| Formula | Space group | System | Theory | Result | measured |
|---|---|---|---|---|---|
| Li5AlSi2O8 | Pc, #7 | - | G0W0 from r²SCAN | computed E_g^G₀W₀ 8.73 eV | - |
| Al4C2SeS | P3m1 | - | HSE06 | ΔH_f -0.6 eV per atom | - |
| (001)-oriented CaCuGa surface | C2/m, #12 | - | the study of adsorption in HSE06+D4 (starting from r²SCAN's structures) | S* adsorption energy ΔE_ads (hybrid DFT, HSE06+D4) -2.11 eV | - |
| rock-salt lanthanum monotelluride | - | - | r²SCAN+rVV10 | ΔH_f -1.8 eV per atom | formation enthalpy = -279.2 kJ/mol (298 K, Knudsen effusion mass spectrometry) |
| Mg2ZrSn | P4/nmm, #129 | - | r²SCAN | ΔH_f -0.1 eV per atom | - |
| Mg8CrIr7F48 | R-3, #148 | - | r²SCAN | bulk elastic modulus 32 GPa | - |
| (211)-oriented Hf3Ge2 surface | P4/mbm, #127 | - | RPBE | CO adsorption energy using the revised PBE functional of Hammer, Hansen and Nørskov -2.112 eV | - |
| (111)-oriented TmPt2Cu surface | P4/mmm, #123 | - | r²SCAN | surface energy per unit area 1.5 J/m² | - |
| LiTl2NbS4 | Fddd | - | r²SCAN+rVV10 | D_calc 4.99 g/cm3; energy above the convex hull of competing phases 47 meV per atom; E_coh per atom 4.10 eV per atom | - |
| Ge7OsTe16 | I-4, #82 | - | r²SCAN+rVV10 | bulk elastic modulus 20 GPa | - |
| Zr7In3N2 | Cmmm | (010) surface | PBEsol | vacuum work function 3.8 eV | - |
| SrNi10As6 | Pnma | - | r²SCAN | modulus of elasticity in shear 43 GPa; E-modulus 115 GPa | - |
| Sr3Ga3SbSi2O14 | P321 | - | HSE06 | computed band gap E_g 5.5 eV | - |
| Rb2PrCl5 | Pnma, #62 | - | r²SCAN+rVV10 | ΔH_f -2.6 eV per atom | - |
| PtAu2Sn4 | R-3m | - | r²SCAN+rVV10 | ΔH_f -0.2 eV per atom | - |
| Y3CoO6 | R-3 | - | r²SCAN+rVV10 | electron DOS mass 13.81 mₑ; density of states effective mass of holes m_dh 11.11 mₑ; minimum energy separation to the next conduction band for states near the CBM 0.00 eV; minimum directional electron effective mass 6.13 mₑ; electron effective mass in the heaviest direction 8.62 mₑ; absolute CBM offset between spin channels 0.00 eV | - |
| (21-30)-oriented Sc2RuAl3 surface | P6_3/mmc, #194 | - | PBEsol | vacuum work function 3.8 eV | - |
| ZrTiAl | P6_3/mmc, #194 | - | r²SCAN | maximum atomic magnetic moment μ_max 1.36 Bohr magnetons; μ_0M_s 0.16 T; magnitude of the spin polarisation of the Fermi-level density of states 20 %; energy of the lowest non-ferromagnetic order relative to the ferromagnetic state 10 meV per magnetic atom | - |
| Nb5Se2 | I4/mmm | - | r²SCAN+rVV10 | computed band gap E_g 0.0 eV | - |
| alpha-diplatinum silicide | - | - | RPA on RPBE's orbitals, for r²SCAN+rVV10's lowest face | surface energy in the random phase approximation 1.67 J/m² | - |
| Tl2Pb2Te3 | C2/c | (221) surface | r²SCAN+rVV10 | surface energy per unit area 0.3 J/m² | - |
| Ba2Fe6O11 | Pnnm, #58 | - | r²SCAN+U | ΔH_f -2.0 eV per atom | - |
| Pb7Ni8GaI8O48 | P1, #1 | - | HSE06 | cell volume per atom 13 Å³/atom | - |
| Sc3In | Pm-3m, #221 | - | r²SCAN | maximum atomic magnetic moment μ_max 0.48 Bohr magnetons; μ_0M_s 0.24 T; magnitude of the spin polarisation of the Fermi-level density of states 72 %; energy of the lowest non-ferromagnetic order relative to the ferromagnetic state 11 meV per magnetic atom | Sc3In (P63/mmc): ordered moment = 0.051 μB (for Sc, magnetisation); Sc3In (hexagonal, P63/mmc): saturation moment per atom = 0.045 μB |
| (110)-oriented Fe5Ga3 surface | Cmmm, #65 | - | r²SCAN | vacuum work function 4.5 eV | - |
| In3SbS2 | Cmc2_1, #36 | - | r²SCAN+rVV10 | ΔH_f -0.4 eV per atom | - |
| Lu3TaO7 | C222_1, #20 | - | HSE06 | computed minimum direct band gap 5.20 eV | - |
| (121)-oriented Ba3Ag4Cd4 surface | Immm, #71 | - | r²SCAN | surface energy per unit area 0.5 J/m² | - |
| (10-12)-oriented Zr5Pb3 surface | P6_3/mcm, #193 | - | r²SCAN+rVV10 | surface energy per unit area 1.6 J/m² | - |
| Y2CoAl4Ge2 | I4/mmm, #139 | - | RPA on RPBE's orbitals, for r²SCAN's lowest face | surface energy in the random phase approximation 1.17 J/m² | - |
| (110)-oriented Pd3Se4 surface | Fd-3m, #227 | - | r²SCAN | surface energy per unit area 0.6 J/m² | - |
| (010)-oriented MgPd2 surface | Pnma, #62 | - | RPA, on RPBE's structures | E_ads(H) from the RPA -0.39 eV; ΔE_ads of CO at the RPA level -1.19 eV; RPA relative adsorption energy E_ad(H) − E_ad(CO) 0.80 eV | - |